At the G0W0@r2SCAN, before the exciton level, monoclinic CdMg<sub>2</sub>Se<sub>3</sub> (space group Cc, #9) shows a computed QP gap E<sub>g</sub> (G₀W₀, no e–h interaction) of 3.51 eV.
At the r2SCAN level, the (103) surface of DyV2Ga4 (space group I4/mmm) shows a surface energy γ of 1.59 J m-2.
At the DD-RSH-CAM with spin-orbit coupling level, trigonal SnLuSbO<sub>6</sub> (space group P312, #149) shows a computed bandgap difference (lowest direct − fundamental, DD-RSH-CAM) of 0.00 eV.
According to r2SCAN+rVV10, trigonal Bi<sub>2</sub>BaO<sub>6</sub> (0001) (space group P-31m, #162) (remark: perhaps lowered by a distortion) has a surface energy γ of 1.59 J m-2.
According to r2SCAN, hexagonal Co<sub>2</sub>Lu<sub>2</sub>I (space group P6<sub>3</sub>/mmc, #194) has a magnetic moment of 0.57 μB per atom.
At the r2SCAN level, Y2ZrMoO8 (space group I-4) shows a ρ of 5.47 g cm⁻³, a formation energy ΔE<sub>cp</sub> relative to the most competing phases of 17 meV atom⁻¹ and a cohesive energy per atom of 6.85 eV per atom.
At the derived from the RPA on the volume (on r2SCAN's orbitals) level, hexagonal LiMnO<sub>4</sub>·3H<sub>2</sub>O (space group P6<sub>3</sub>mc, #186) shows a theoretical density from the RPA equilibrium volume of 2.179 g cm⁻³. Measurements on it find a density of 2.06 g/cm³ (hexagonal, 298 K).
According to r2SCAN, monoclinic V<sub>2</sub>LiNaO<sub>6</sub> (space group C2/c, #15) has a modulus of rigidity of 22 GPa and a modulus of elasticity of 57 GPa.
At the r2SCAN level, tetragonal ZnBeSi<sub>2</sub>P<sub>4</sub> (space group I-4, #82) shows a magnetic moment of 0.00 μB per atom.
At the the RPA on formation and cohesion (on r2SCAN's orbitals) level, hexagonal NaK<sub>2</sub>Sb (space group P6<sub>3</sub>/mmc, #194) shows a RPA formation energy of -0.56 eV per atom.
At the DD-r2SCANH with spin-orbit coupling level, Cd5OS4 (space group I-4m2) shows a computed electronic band gap of 2.23 eV.
At the r2SCAN level, monoclinic CdNaRbO<sub>2</sub> (space group C2/c, #15) shows a magnetic moment of 0.00 μB per atom.
At the r2SCAN level, rhombohedral TaZrC<sub>2</sub> (10-14) (space group R-3m, #166) shows a surface energy γ of 1.67 J m-2.
At the rev-vdW-DF2 level, TaSe5 (space group Cmcm) shows a ρ of 6.44 g cm⁻³, a formation energy ΔE<sub>cp</sub> relative to the most competing phases of 63 meV atom⁻¹ and an electronic density of states at the Fermi level N(E<sub>F</sub>) of 0.32 per eV per atom.
At the r2SCAN level, monoclinic AsSe<sub>2</sub> (space group C2, #5) shows a ΔE<sub>f</sub> of -0.10 eV per atom.
At the derived from VASP (r2SCAN) and from the RPA on formation and cohesion (on r2SCAN's orbitals) level, monoclinic Al<sub>4</sub>GeO<sub>8</sub> (space group C2/m, #12) shows a formation energy difference (RPA − DFT) of -0.073 eV per atom.
According to r2SCAN, delta-YH<sub>2</sub> (space group Fm-3m, #225) has a modulus of rigidity of 58 GPa and a modulus of elasticity of 143 GPa. In experiments on it, the shear modulus is 56.6 GPa (polycrystal, resonant ultrasound spectroscopy) and the Young's modulus is 139 GPa (polycrystal, resonant ultrasound spectroscopy).
According to r2SCAN, orthorhombic Sb<sub>2</sub>O<sub>3</sub> (120) (space group Pccn, #56) has a surface energy γ of 0.18 J m-2.
At the r2SCAN level, AgZn2AlS4 (space group I-42m) shows a mass fraction released as S in the first step of 4.1 %.
At the r2SCAN level, trigonal In<sub>2</sub>NbTi<sub>3</sub>C<sub>2</sub> (space group P3m1, #156) shows a volume of 15.2 Å3/atom.
At the r2SCAN level, hexagonal SnMn (space group P6/mmm, #191) shows a computed electronic band gap of 0.00 eV.
According to r2SCAN+rVV10, tetragonal Bi<sub>2</sub>Ba<sub>5</sub>O<sub>2</sub> (101) (space group P4/mmm, #123) has a surface energy γ of 0.60 J m-2.
According to r2SCAN, hexagonal ordered Zr<sub>0.5</sub>Ti<sub>0.5</sub>B<sub>2</sub> (space group P6/mmm, #191) has a B<sub>0</sub> of 250 GPa.
At the AFQMC on cohesion (with the RPA's size correction) level, cubic MgLiAs (space group F-43m, #216) shows a cohesive energy from auxiliary-field quantum Monte Carlo of 2.62 eV per atom and a correlation fraction of the cohesive energy (E<sub>coh</sub>^corr/E<sub>coh</sub>) of 45.5 %.
According to r2SCAN, C49 ZrSi<sub>2</sub> has a magnetic moment of 0.00 μB per atom.
At the r2SCAN level, rhombohedral Rh<sub>7</sub>La<sub>2</sub> (space group R-3m, #166) shows a modulus of rigidity of 56 GPa and a modulus of elasticity of 151 GPa.
According to r2SCAN, Cr3Si-type PtNb<sub>3</sub> has a magnetic moment of 0.00 μB per atom.
At the HSE06 level, rhombohedral NaBO<sub>2</sub> (space group R-3c, #167) shows a computed smallest valence-to-conduction band separation at the same k-point of 6.04 eV.
At the r2SCAN+rVV10 level, ScPO4·2H2O (space group P21/c) shows a ΔE<sub>f</sub> of -2.13 eV per atom. Measurements on it find a formation enthalpy of -2421 kJ/mol for ScPO4(H2O)2 (298 K).
At the r2SCAN+rVV10 level, antiperovskite SnSr<sub>3</sub>O shows a B<sub>0</sub> of 51 GPa.
At the r2SCAN+rVV10 level, monoclinic InBiO<sub>4</sub> (110) (space group P2/c, #13) shows a surface energy γ of 1.17 J m-2.
According to r2SCAN, rhombohedral V<sub>3</sub>N<sub>2</sub> (space group R-3c, #167) has a modulus of rigidity of 137 GPa and a modulus of elasticity of 357 GPa.